{"compound": "HfZrN2O", "space_group": "I4mm", "system": "at 9 GPa", "method": "DFT-PBEsol", "volume [Å3/atom]": 16.5}
{"compound": "AgIn5La", "space_group": "P4/mmm, #123", "method": "WC", "volume [Å3/atom]": 25.3}
{"compound": "Mg2GeO4", "space_group": "Fd-3m", "method": "DFT (r2SCAN)", "volume [Å3/atom]": 10.0, "expt.": "volume 10.01 Å³/atom (diffraction)"}
{"compound": "4H-Ge", "space_group": "P63/mmc", "system": "+2.4% biaxial strain in the (11-20) plane", "method": "Tersoff (force field)", "volume [Å3/atom]": 23.5, "expt.": "unstrained Ge (Fd-3m): volume 22.64 Å³/atom (298 K, diffraction)"}
{"compound": "FLaO3Te", "space_group": "P-1, #2", "system": "under uniaxial strain of +1% in the [100] direction", "method": "DFT (r2SCAN)", "volume [Å3/atom]": 19.7}
{"compound": "F3GaRb", "space_group": "P-1, #2", "method": "DFT-PBEsol", "volume [Å3/atom]": 19.0}
{"compound": "Cu5Si", "space_group": "Cmmm, #65", "method": "DFT-PBEsol", "volume [Å3/atom]": 11.4}
{"compound": "Heusler Ag2InLi", "method": "TM", "volume [Å3/atom]": 17.2, "expt.": "volume 17.72 Å³/atom (diffraction)"}
{"compound": "CsKLiBi", "space_group": "R3m", "method": "DFT (r2SCAN)", "remark": "doubtful: two programs disagree under PBEsol", "volume [Å3/atom]": 43.7}
{"compound": "ordered Hg0.25Zn0.75S0.5Se0.5", "space_group": "Pm, #6", "method": "SOGGA", "volume [Å3/atom]": 22.0}
{"compound": "RuSn2", "space_group": "I4/mcm", "system": "+1.6% biaxial strain in the (100) plane", "method": "hybrid DFT (HSE06)", "volume [Å3/atom]": 19.7, "expt.": "unstrained RuSn2 (I4/mcm): volume 19.37 Å³/atom (diffraction)"}
{"compound": "ordered AlAs0.8Sb0.2", "space_group": "I-4m2, #119", "system": "under uniaxial strain of -0.5% in the [001] direction", "method": "DFT-PBEsol", "volume [Å3/atom]": 24.1}
{"compound": "Cr5Te", "space_group": "Cmmm", "system": "at 8 GPa", "method": "rMS-RPBEl", "volume [Å3/atom]": 12.3}
{"compound": "HfNiP", "space_group": "P-6m2, #187", "system": "+2.4% equibiaxial strain in (0001)", "method": "rev-vdW-DF2", "volume [Å3/atom]": 14.7}
{"compound": "ordered Zn0.5Cd0.5At2", "space_group": "P2/m, #10", "method": "rVV10", "volume [Å3/atom]": 37.7}
{"compound": "GaHf2Sb3", "space_group": "P-4m2, #115", "system": "at 1.5 GPa", "method": "HISS", "volume [Å3/atom]": 21.5}
{"compound": "I4Li2Pb", "space_group": "C2/m, #12", "method": "DFT (r2SCAN)", "volume [Å3/atom]": 38.4}
{"compound": "NTi", "space_group": "P-6m2, #187", "method": "TPSS", "volume [Å3/atom]": 9.8, "expt.": "NTi (Fm-3m): volume 9.49 Å³/atom (diffraction)"}
{"compound": "CoZr5", "space_group": "P4/mmm, #123", "method": "DFT (r2SCAN)", "volume [Å3/atom]": 20.7}
{"compound": "Ba2ORbSb", "space_group": "P4/mmm, #123", "method": "MACE-MPA-0+D3(BJ) (machine-learned potential)", "volume [Å3/atom]": 31.3}
{"compound": "Ag2As4Ba3Cd2", "space_group": "P-3m1, #164", "method": "DFT (r2SCAN)", "volume [Å3/atom]": 27.8}
{"compound": "ordered InSi0.5Ge0.5O3", "space_group": "P31m, #157", "method": "WC", "volume [Å3/atom]": 14.3}
{"compound": "VAgGa2", "space_group": "P4/mmm", "method": "hybrid DFT (HSE06)", "volume [Å3/atom]": 15.2}
{"compound": "CoNi3SnY", "space_group": "P2/m, #10", "method": "PET-OMat-S (machine-learned potential)", "volume [Å3/atom]": 15.2}